DFT results

We ran SevenNet-l3i5 (machine-learned potential) on CsCl-type CsI (Pm-3m) and found that its V/N is 51 Å3/atom. As measured, CsI (Pm-3m) has a volume of 47.62 Å³/atom (diffraction). We ran DFT (PBEsol) on monoclinic GeSi$_{4}$C$_{5}$ (Cm, monoclinic) ((100)-plane biaxial strain: +3%) and found that its V/N is 11 Å3/atom. We ran CHGNet 0.3.0 (machine-learned potential) on rhombohedral GaFeO$_{3}$ (R32, rhombohedral) (remark: not the ground state) and found that its V/N is 10 Å3/atom. We ran DFT (PBEsol) on orthorhombic BiTaSe$_{4}$ (Cmmm, orthorhombic) and found that its V/N is 28 Å3/atom. When hexagonal ZnAl$_{2}$SiO$_{6}$ (P$\bar{6}$m2, hexagonal) (at 3 gigapascals) is calculated with PET-OMat-S (machine-learned potential), the V/N is 10 Å3/atom. We ran r2SCAN+D3(BJ) on AgBiSCl2 (Cmcm) and found that its V/N is 24 Å3/atom. Experimentally, it has a volume of 24.02 Å³/atom (diffraction). When monoclinic SnSi$_{5}$ (P2$_{1}$/m, monoclinic) ((001)-plane biaxial strain: +1%) is calculated with r2SCAN+rVV10, the V/N is 22 Å3/atom. When rhombohedral Nb$_{5}$Al$_{2}$C$_{3}$ (R$\bar{3}$m, rhombohedral) is calculated with PET-OMAD-S (machine-learned potential), the V/N is 14 Å3/atom. When monoclinic La$_{4}$TeS$_{3}$O$_{4}$ (Cm, monoclinic) ((100)-plane biaxial strain: -0.5%) is calculated with DFT (PBE), the V/N is 21 Å3/atom. When orthorhombic Y$_{2}$Sc$_{5}$InN$_{8}$ (C222, orthorhombic) is calculated with DFT (LDA), the V/N is 12 Å3/atom. When orthorhombic TaVO$_{5}$ (Cmmm, orthorhombic) (at 6 gigapascals) is calculated with DFT (PBEsol), the V/N is 16 Å3/atom. In the lab, TaVO5 (Pnma) at ambient pressure shows a volume of 16.19 Å³/atom (diffraction). We ran DFT (PBE) on bcc Fe (Im$\bar{3}$m, cubic) ((001)-plane biaxial strain: +2%) and found that its V/N is 12 Å3/atom. When unstrained Fe (Im-3m) is measured, the volume is 11.64 Å³/atom (10 K, diffraction). We ran DFT (PBE) on orthorhombic ZrVCu$_{6}$ (Pmm2, orthorhombic) and found that its V/N is 13 Å3/atom. We ran DFT (r2SCAN) on tetragonal HfZr$_{2}$TiO$_{8}$ (I$\bar{4}$2m, tetragonal) and found that its V/N is 11 Å3/atom. When monoclinic LaP$_{5}$ (P2$_{1}$/m, monoclinic) ((001)-plane biaxial strain: -1.5%) is calculated with DFT (PBEsol) (remark: doubtful: this method may have relaxed the cell to another structure than the given one), the V/N is 19 Å3/atom. We ran SevenNet-0 (machine-learned potential) on orthorhombic Fe$_{2}$NiCu$_{2}$ (Immm, orthorhombic) and found that its V/N is 11 Å3/atom.